| Compound | Space group | Case | Method | Remark | Result | measured |
|---|---|---|---|---|---|---|
| Au2 Sc3 Zn1 | P4/mmm, #123 | - | MACE-MPA-0 (machine-learned potential) | - | minimum optical phonon frequency ω_min at the Γ point (imaginary modes negative) 51.14 cm^-1 | - |
| Co6 Ga1 V3 Zn2 | Immm, #71 | - | r2SCAN | - | average distance between Zn and its 8 nearest neighbours 2.469 Å | - |
| Mo1 Ru2 W1 | Cmmm, #65 | - | HSE06 | - | DOS within ~0.2 eV of E_F 0.833 states/eV per atom; avg. Fermi velocity v_F 5.678 10⁵ m/s | - |
| Si11 Sn1 | P-4m2, #115 | in the GeSi11 lattice | HSE06 | - | calculated smallest direct gap 0.804 eV | - |
| Pb1 Se1 Sn1 Te1 | P2_1/m, #11 | applied [100]–[010] shear of +2.4% | TASK | - | calculated bandgap 0.83 eV | - |
| Cd1 Ge1 O4 Sn1 Zn1 | Pm, #6 | - | evGW0@r²SCAN | - | calculated bandgap 1.62 eV | - |
| Br4 Fr2 I1 Li3 | Cm, #8 | - | r²SCAN+D3(BJ)-ATM | - | mixing enthalpy with respect to C2/m Fr2Li3I5 and C2/m Fr2Li3Br5 2.747 meV atom⁻¹ | - |
| VCoGe | P63/mmc | - | PBEsol | - | minimum optical phonon frequency ω_min at the Γ point (imaginary modes negative) 94.84 cm^-1 | - |
| F3 O4 P1 Sn3 | R3, #146 | - | HSE06 | doubtful: it includes the strain energy of another functional's geometry | enthalpy of formation -2.07 eV atom⁻¹ | - |
| Li1 Pt1 Zn1 | I4mm, #107 | - | SCAN | - | enthalpy of formation -0.58 eV atom⁻¹ | - |
| CaMn2P2 | P-3m1 | -1.5% uniaxial strain along [0001] | TPSS | - | DOS within ~0.2 eV of E_F 0.607 states/eV per atom; spin polarization near E_F 15.77 %; max. atomic spin moment m_s 2.131 Bohr magnetons | unstrained CaMn2P2 (P-3m1): ordered moment = 4.2 μB (single crystal, for Mn, 6 K, single-crystal neutron diffraction) |
| Co1 Ir7 | Fm-3m, #225 | - | HSE06 | - | enthalpy of formation -0.08 eV atom⁻¹ | - |
| Ag1 Hf1 | P2_1/m, #11 | - | HSE06 | - | V/N 20.1 Å³ per atom | - |
| Al1 As3 Ga4 N2 | R3m, #160 | - | LDA | doubtful: it includes the strain energy of another functional's geometry | enthalpy of formation -0.27 eV atom⁻¹ | - |
| Ge2 Si1 Sn1 | P3m1, #156 | +3% equibiaxial strain in (0001) | PET-OMat-S (machine-learned potential) | - | energy difference ΔE with respect to the unstrained lattice 17.93 meV atom⁻¹; average in-plane stress (tensile positive) 3.442 GPa | - |
| Ag1 In1 Se1 Te1 | R-3m, #166 | - | LDA | - | calculated bandgap 0.00 eV | - |
| Hf1 O4 Pb2 | P4_2/mbc, #135 | in the Sn2HfO4 lattice | PBEsol | - | static dielectric constant ε_0 17.2 | - |
| Br6 I1 Na1 | R-3, #148 | - | r2SCAN | without LO-TO splitting | highest phonon wavenumber at q = 0 (without LO–TO splitting) 205 cm^-1 | - |
| Cd2 Mg1 S2 Te1 | P3m1, #156 | pressure: 3 GPa | HSE06 | - | calculated bandgap 1.03 eV | - |
| AlB3Sb3As | Pm | - | SevenNet-l3i5 (machine-learned potential) | - | V/N 19.4 Å³ per atom | - |
| Nb1 Pt1 Rh1 Zn1 | I-4m2, #119 | - | r2SCAN | - | enthalpy of formation -0.64 eV atom⁻¹ | - |
| Cl4 In2 Rb1 Tl1 | P2/m, #10 | +2.4% equibiaxial strain in (010) | PBEsol | - | energy difference ΔE with respect to the unstrained lattice 3.134 meV atom⁻¹; average in-plane stress (tensile positive) 0.635 GPa | - |
| Ag2 As1 Bi1 O6 | C2, #5 | +2.4% uniaxial strain parallel to [100] | r2SCAN | without LO-TO splitting | highest phonon wavenumber at q = 0 (without LO–TO splitting) 638 cm^-1 | - |
| Mg2 Pb1 S4 Sn1 | P2/m, #10 | - | r2SCAN | doubtful | electron effective mass 0.33 m0 | - |